| Formula | Symmetry | Case | Method | Remark | Result | measured |
|---|---|---|---|---|---|---|
| Si8C7Ge | No. 6 | - | PBE | - | density of states within about 0.4 eV of the Fermi energy 0.081 states/eV per atom | - |
| tetragonal VLaO4 (100) | No. 141 | 3.8 Å slab | r²SCAN | - | ionisation energy 7.11 eV | - |
| ordered PbS0.4Se0.6 | No. 12 | V_S (q = 0), 30-atom simulation cell, with respect to the elemental phases | rSCAN | doubtful: it includes the strain energy of another functional's geometry | formation enthalpy 2.34 eV | - |
| PaSb2 | P4/nmm | (100) surface, 8.6 Å film | PBEsol | - | EA 4.26 eV | - |
| Co9S8 | No. 139 | Co_S (q = 0) (4-fold site), Co-rich limit, 34-atom supercell | r²SCAN | doubtful: it includes the strain energy of another functional's geometry | formation enthalpy 3.11 eV | - |
| ordered Ge1.5Si1.5N4 | No. 166 | V_Ge (q = 0) (4-fold site), 28-atom simulation cell, with respect to the elemental phases | LDA | - | formation enthalpy 8.68 eV | - |
| SnGe2S2O4 | P1 | - | MACE-MPA-0+D3(BJ) (machine-learned potential) | - | speed of sound (shear waves, polycrystal) 2.083 km s⁻¹; Debye temperature from elastic constants 266.1 K | - |
| rock-salt TbSe | Fm-3m | - | PBEsol | - | volume 23.6 Å³ per atom | volume 23.65 Å³/atom (diffraction) |
| CrSr3N3 (0001) | No. 176 | 10.5 Å slab | PBEsol | doubtful | EA 2.17 eV | - |
| BiInSe2Te | R3m | sheet, 2 layers | HSE06@PBE | doubtful | ionisation energy 5.77 eV | - |
| Pb2K | No. 227 | - | PBEsol+D3(BJ) | - | density of states within about 0.4 eV of the Fermi energy 0.354 states/eV per atom | - |
| fluorite-type CoSi2 | No. 225 | Ni_Co, substituted fraction x = 1/8 | PBE | - | density of states within about 0.4 eV of the Fermi energy 0.321 states/eV per atom | - |
| BiSb3S3Te3 | - | Bi_Te (q = 0) (site 2 of 3) in a sheet, 20-atom host supercell | PBE | doubtful | work function 4.80 eV | - |
| CoCuAl4 | P4/mmm | neutral Al-on-Cu antisite, 24-atom cell | PBEsol | - | average outward movement of the atoms coordinating the defect site 0.029 angstrom; maximum displacement of a host atom from its unrelaxed position 0.097 angstrom | - |
| rock-salt GaN | Fm-3m | (001) surface, 6.3 Å film | r²SCAN | doubtful: so small a gap may close between the k-points | computed VBM–CBM gap 0.08 eV | bulk GaN (P63mc): band gap 3.39 eV (bulk) |
| Fe2AlB2 | Cmmm | C substituting for B, 25% C | PBE | - | density of states within about 0.4 eV of the Fermi energy 0.460 states/eV per atom; spin polarization near EF -27.55 %; total spin moment per cell 5.056 μB; highest spin moment of any atom 1.272 μB | - |
| GaSr3P3 | No. 64 | V_Sr (q = 0) (8-fold site), 28-atom simulation cell, with respect to the elemental phases | PBE | doubtful: it includes the strain energy of another functional's geometry | formation enthalpy 4.02 eV | - |
| InTe | No. 194 | nanosheet, 2-layer | PBE+D3(BJ) | - | EA 4.10 eV | - |
| NiSi2 (110) | No. 225 | 17.3 Å slab | PET-OMat-S (machine-learned potential) | - | E_surf 1.09 J/m² | - |
| ordered WS1.5Se0.5 | No. 12 | - | PBE+D3(BJ) | - | computed Eg (direct) 1.455 eV | - |
| ordered Hf0.5Zr0.5O2 (110) | No. 88 | 7.1 Å slab | HSE06@PBE | - | EA 1.33 eV | - |
| PtNiGeSi | P21/m | - | PET-OMat-S (machine-learned potential) | - | G_VRH 57.58 GPa; Young's modulus E in the Hill approximation 152.7 GPa | - |
| GaTi2 | No. 194 | V_Ti (q = 0) (14-fold site), 36-atom host supercell | PBEsol | - | density of states within about 0.4 eV of the Fermi energy 1.010 states/eV per atom | - |
| BP | No. 119 | Si_B, (001)-oriented, in-plane biaxial strain of +1.5%, 1 of 16 sites doped | PBEsol | doubtful: it includes the strain energy of another functional's geometry | substitutional energy 1.87 eV | - |
| Ti2WNbO8 (001) | No. 71 | 3.4 Å slab | r²SCAN | - | mean nearest-neighbour (NN) spacing 1.924 angstrom; slab thickness d between the centres of the outermost atoms 2.533 angstrom; shortest nearest-neighbor distance 1.903 angstrom | - |
| YTh3 | Pm-3m | - | r²SCAN | - | density of states within about 0.4 eV of the Fermi energy 1.513 states/eV per atom | - |
| ThPt2Si2 | P4/nmm | (100) surface, 4.3 Å film | r2SCAN+SOC | doubtful: it includes the strain energy of another functional's geometry | E_surf 1.55 J/m² | - |
| t-HfO2 | - | V_O (q = 0), 24-atom host supercell | HSE06@PBE | - | computed max. energy gap near EF 3.550 eV; computed E_gap (HOMO-LUMO) 2.315 eV | undoped HfO2 (monoclinic, P21/c): band gap 5.7 eV |
| Al2PAs | R-3m | (11-20) surface, 12.7 Å film | r²SCAN | - | density of states within about 0.2 eV of the Fermi energy 0.279 states/eV per atom | - |
| β-SrSi2 (100) | No. 141 | 4.4 Å slab | optB88-vdW | - | work function 3.15 eV | - |
| ordered Ge0.625Si0.375 | No. 160 | V_Si (q = 0) (site 3 of 3), 32-atom host supercell | r²SCAN | - | average outward movement of the atoms coordinating the defect site -0.061 angstrom; maximum displacement of a host atom from its unrelaxed position 0.447 angstrom | - |
| sphalerite-type CdSe (110) | - | 17.2 Å slab | PBEsol | - | mean nearest-neighbour (NN) spacing 2.609 angstrom; slab thickness d between the centres of the outermost atoms 15.49 angstrom; shortest nearest-neighbor distance 2.578 angstrom | - |